[HSE06] half-Heusler LiCaAs in F-43m: computed minimum direct band gap = 2.84 eV
[HSE06] LaAcN3 in I2_13: computed minimum direct band gap = 0.83 eV
[HSE06] Na2AlBO4 in I-4: computed minimum direct band gap = 6.69 eV
[r2SCAN+rVV10] VBr2 in P-3m1: computed minimum direct band gap = 2.30 eV
[HSE06] Cu6TaNbS8 in F-43m: computed minimum direct band gap = 2.91 eV
[HSE06] CsLiS in P2_13: computed minimum direct band gap = 4.12 eV
[HSE06] RbTlAu2I4 in P2/m: computed minimum direct band gap = 2.37 eV
[HSE06] Rb2GeTe5 in I4/mcm: computed minimum direct band gap = 0.76 eV, computed electronic band gap E_g with SOC included = 0.70 eV
[HSE06] Na2WO4 in Fddd: computed minimum direct band gap = 5.98 eV
[HSE06] MgAlSiN3 in Cc: computed minimum direct band gap = 5.80 eV
[r2SCANh] CsKNaSb in R3m: computed minimum direct band gap = 1.61 eV, theoretical density = 3.38 g/cm³
[HSE06] RbBrCl2 in P6222: computed minimum direct band gap = 3.29 eV
[HSEsol] Ba2PI in R-3m: computed minimum direct band gap = 1.83 eV, computed electronic band gap E_g with SOC included = 1.79 eV, theoretical density = 4.58 g/cm³, energy relative to competing phases = -82 meV/atom; vs measured: density 4.48 g/cm³ (anti-α-NaFeO2 type)
[HSE06] Ni2PdF6 in P4_2/mnm: computed minimum direct band gap = 3.94 eV
[HSE06] Sr2Zn2As3 in C2/m: computed minimum direct band gap = 0.72 eV
[HSE06] Au2SnBr8 in C2/m: computed minimum direct band gap = 1.25 eV
[HSE06] M-YTaO4 in C2/c: computed minimum direct band gap = 5.87 eV; vs measured: band gap 5.0 eV (transmittance)
[r2SCAN+U] MnAsO4 in C2/c: computed minimum direct band gap = 1.33 eV
[HSE06] Bi4O5Se in P2/c: computed minimum direct band gap = 2.09 eV
[HSE06] Li4Sr3Si2N6 in C2/m: computed minimum direct band gap = 3.34 eV
[r2SCAN+U+rVV10] Tl2NiCoCl6 in P4/mmm: computed minimum direct band gap = 2.60 eV
[HSE06] Li2Ca(CO3)2 in R-3: computed minimum direct band gap = 7.09 eV
[HSE06] Rb2K2NiH4 in I4/mmm: computed minimum direct band gap = 0.97 eV
[HSE06] Al2SiO2N2 in Cmc2_1: computed minimum direct band gap = 4.20 eV; vs measured: Al2SiO2N2 (beta-sialon, P63/m): band gap 5.0 eV (ceramic)
[HSEsol] BiTh3Se4Cl in Pm: computed minimum direct band gap = 0.30 eV, theoretical density = 9.14 g/cm³
[HSE06] Zn2NCl in Pna2_1: computed minimum direct band gap = 3.61 eV; vs measured: band gap 3.21 eV
[PBE0] K3Mg2F7 in I4/mmm: computed minimum direct band gap = 9.84 eV, theoretical density = 2.93 g/cm³
[HSE06] KCaBi in Pnma: computed minimum direct band gap = 1.43 eV
[r2SCAN0] RbNaZrF6 in C2/m: computed minimum direct band gap = 9.66 eV, theoretical density = 4.19 g/cm³, energy relative to competing phases = 34 meV/atom
[HSE06] AgNCl in Fddd: computed minimum direct band gap = 3.57 eV
[PBE] Cs2Mn4F13 in P1: computed minimum direct band gap = 0.38 eV
[HSE06] RaSrLaI7 in C2/m: computed minimum direct band gap = 3.41 eV